First-principles data

Ge2NaZn2 (space group I4/mmm, #139), +2% uniaxial strain along [001] by PBE+D3(BJ) -> calculated band-gap energy 0.00 eV
S2Se4Sn3, isolated sheet, +1% uniaxial strain in its plane, at right angles to a shortest lattice vector by DFT (PBEsol) -> calculated band-gap energy 0.92 eV
Si2N2O (space group Cmc21), +2.4% uniaxial strain along [010] by DFT (PBE) -> calculated band-gap energy 4.85 eV
ordered Si0.5Sn0.5 (space group R-3m, #166), +2% biaxial strain in the (11-20) plane, other dimensions held by DFT (PBE) (remark: doubtful: the gap is so narrow that the bands may be crossed or inverted) -> calculated band-gap energy 0.10 eV
Mg14SbSn (space group Amm2, #38), -2.4% biaxial strain in the (001) plane by AM05 -> calculated band-gap energy 0.00 eV
w-AlN, +0.75% biaxial strain in the (0001) plane by GW (G0W0@PBE) -> calculated band-gap energy 5.33 eV [observed: unstrained AlN (adamantine, P63mc): band gap = 6.2 eV (300 K)]
AlBP2 (space group C2/m, #12) by rVV10 -> calculated band-gap energy 0.00 eV
B2Ga3NP4 (space group R3m, #160) by rSCAN -> calculated band-gap energy 0.00 eV
ordered Mg0.5Zn0.5O (space group R3m, #160), +1.6% biaxial strain in the (0001) plane, other dimensions held by DFT (PBEsol) -> calculated band-gap energy 1.53 eV [observed: Mg0.5Zn0.5O (alloy, P63mc): band gap = 4.5 eV (film)]
Ga3PSb2 (space group I-4m2, #119), on the lattice of Ga3AsSb2 by revPBE -> calculated band-gap energy 0.00 eV
Ga7N2P3As2 (space group Imm2) by DFT (PBEsol) -> calculated band-gap energy 0.00 eV
Ta2NbPO10 (space group Pmm2) by DFT (PBE) -> calculated band-gap energy 0.49 eV
HfO8TiZr2 (space group C222, #21) by DFT (PBE) -> calculated band-gap energy 3.02 eV
In3AlN4 (space group Cm), +1.5% biaxial strain in the (001) plane by DFT (PBEsol) -> calculated band-gap energy 0.36 eV
TiMo3Fe8 (space group P3m1) by DFT (PBE) -> calculated band-gap energy 0.00 eV
ordered Ga0.5Al1.5O3 (space group R3, #146), +2.25% shear strain between [1-100] and [11-20] by HSE06 hybrid DFT -> calculated band-gap energy 6.36 eV [observed: Ga0.5Al1.5O3 (alloy, R-3c): band gap = 7.88 eV (film, XPS energy-loss onset)]
As2TaW (space group Pmm2, #25), -1.5% uniaxial strain along [001] by BLYP -> calculated band-gap energy 0.00 eV
CO3Pb (space group R3m, #160) by DFT (PBEsol) -> calculated band-gap energy 3.32 eV [observed: CO3Pb (Pnma): band gap = 4.4 eV]
TiGe3O8 (space group C2/m), on the lattice of SnGe3O8 by HSEsol -> calculated band-gap energy 3.11 eV
ordered W0.375Mo0.625N (space group P-3m1, #164), -1% biaxial strain in the (0001) plane by r2SCAN meta-GGA -> calculated band-gap energy 0.00 eV
BaSrTi2O6 (space group Imm2), +1.5% biaxial strain in the (001) plane by PBE0 -> calculated band-gap energy 4.19 eV [observed: Ba0.5Sr0.5TiO3 (alloy, Pm-3m): optical gap = 3.96 eV (film)]
Sc3Y2N5 (space group R-3m) by SCAN -> calculated band-gap energy 0.33 eV
GeMg4O8Si (space group F-43m, #216), on the lattice of Mg4SnSiO8 by PBE0+D3(BJ)-ATM -> calculated band-gap energy 6.04 eV
FeMn7Ni8 (space group Fmmm, #69), -1% uniaxial strain along [100] by DFT (PBE) -> calculated band-gap energy 0.00 eV